## BaSrAlTaO6 (F-43m)
hybrid DFT (HSE06) results
net magnetic moment: 0.00 μB/atom

## In2SeS2 (R3m)
DFT (r2SCAN) results
shear modulus: 14 GPa
Young's modulus: 36 GPa

## In2Ti4N5 (P-3m1)
DFT (r2SCAN) results
formation energy: -1.40 eV/atom

## MoIr5Pt3(0001) (R-3m)
RPBE results
adsorption energy of H by RPBE: -0.34 eV
adsorption energy of O by RPBE: 1.56 eV
adsorption energy of H less that of O by RPBE: -1.90 eV

## Hf3N4 (Pnma)
DFT (r2SCAN) results
formation energy: -1.79 eV/atom

## BaCo2Si2 (Pnma)
DFT (r2SCAN) results
volume: 20.5 Å³/atom

## Co4Ni3Sn7(0001) (P6/mmm), slab: large
DFT (r2SCAN) results
adsorption energy of H by r2SCAN: -0.68 eV
adsorption energy of S by r2SCAN: -1.44 eV
adsorption energy of H less that of S by r2SCAN: 0.76 eV

## zinc carbodiimide (I-4m2)
hybrid DFT (HSE06) results
theoretical band gap: 4.31 eV
experiment: ZnCN2 (I-42d): band gap = 4.32 eV (indirect gap)

## Ac6Si2O3N6 (P-1)
hybrid DFT (HSE06) results
theoretical band gap: 1.12 eV

## YBiO4 (Pbcm)
HSE06+D3 results
theoretical band gap: 2.61 eV

## HfGe2N4 (P-3m1)
DFT (r2SCAN) results
net magnetic moment: 0.00 μB/atom

## Ca2PbZrO6(010) (P2_1/c)
DFT (r2SCAN) results
surface energy: 1.25 J/m2

## NaInTe2 (R-3m)
r²SCAN+rVV10 results
density: 5.49 g/cm³
energy above competing phases: 33 meV/atom
cohesive energy: 2.89 eV/atom

## Cs2InBTe5 (P-1)
r²SCAN+rVV10 results
theoretical least direct gap: 1.73 eV

## lanthanum strontium aluminate(110) (I4mm)
DFT (r2SCAN) results
ionization energy: 5.60 eV

## ZrNbRu2 (Fm-3m)
DFT (r2SCAN) results
bulk modulus: 216 GPa

## K2Zr3Pd9P7(41-50) (P-6)
r²SCAN+rVV10 results
remark: perhaps lowered by a distortion
surface energy: 1.25 J/m2

## dipotassium disilicate (P2_1/c)
DFT (r2SCAN) results
formation energy: -2.72 eV/atom
experiment: K2Si2O5 (γ): formation enthalpy = -593.5 kcal/mol (298 K)

## HgBeF4 (I4_1/amd)
derived from HSE06, and from the study of self-trapping (r²SCAN, with the carrier's self-interaction removed), with any spin-orbit correction results
theoretical band gap, with any spin-orbit shift, less the depth of the self-trapped hole's level: 1.38 eV

## SrCa2GeS4 (P3m1)
DFT (r2SCAN) results
shear modulus: 29 GPa
Young's modulus: 73 GPa

## K4Co2W2N7 (P-1)
DFT (r2SCAN) results
density: 4.62 g/cm³
energy above competing phases: 85 meV/atom
cohesive energy: 4.55 eV/atom

## Rb2AgSbTe4 (Fddd)
hybrid DFT (HSE06) results
theoretical band gap: 0.06 eV

## NaBa3Cu2Se3F3(302) (Pmmn)
DFT (r2SCAN) results
surface energy: 0.43 J/m2

## Ag4CuCd7In4Se15At(100) (P1)
DFT (r2SCAN) results
remark: may be polar
surface energy: 0.35 J/m2